Simulation summary

| Compound | Space group | Method | Remark | ΔH$_{f}$ [eV/atom] | measured |
|---|---|---|---|---|---|
| In4TeSeS2 | P3m1 | PET-OMAD-S+D3(BJ) (machine-learned potential) | - | -0.4 | - |
| PtMg2 | Fm-3m | rSCAN | - | -0.7 | PtMg2 (I4/mcm): formation enthalpy -196 kJ/mol (at 298 K, by solution calorimetry) |
| collapsed tetragonal LaFe$_{2}$As$_{2}$ | - | AM05 | - | -0.6 | - |
| CoPt$_{3}$Ni$_{2}$Si$_{3}$ | I-4m2, #119 | TPSS | doubtful: it includes the strain energy of another functional's geometry | -0.1 | - |
| LuScGa$_{6}$N$_{8}$ | C2/m, #12 | r2SCAN meta-GGA | - | -0.6 | - |
| D022 TiAl3 | I4/mmm | PET-MAD-S 1.6 (machine-learned potential) | - | -0.4 | formation enthalpy -146.4 kJ/mol (DO22, 298 K) |
| HfNiGe$_{2}$Si$_{2}$ | C2, #5 | GGA-PBE | - | -0.1 | - |
| NbRhCoAg | Pmmm, #47 | MACE-MPA-0 (machine-learned potential) | - | 0.0 | - |
| Pb$_{2}$ZrGeO$_{6}$ | Amm2, #38 | GGA-PBEsol | - | -2.0 | - |
| HfPtSe$_{4}$ | P2/m, #10 | DFT-LDA | doubtful: it includes the strain energy of another functional's geometry | -0.8 | - |
| Li$_{2}$O$_{3}$ | C2/m, #12 | SevenNet-l3i5 (machine-learned potential) | - | -1.0 | - |
| Sc$_{2}$SbFeO$_{6}$ | Cm, #8 | GGA-PBEsol | - | -2.3 | - |
| MoAg | Pmma, #51 | rev-vdW-DF2 | - | 0.5 | - |
| BaSnTi$_{2}$O$_{6}$ | Amm2, #38 | r2SCAN meta-GGA | - | -3.0 | - |
| HfWO$_{5}$ | I4mm, #107 | PW91 | doubtful: it includes the strain energy of another functional's geometry | -2.7 | - |
| BaSnO$_{2}$S | P4/mmm, #123 | GGA-PBEsol | - | -1.7 | - |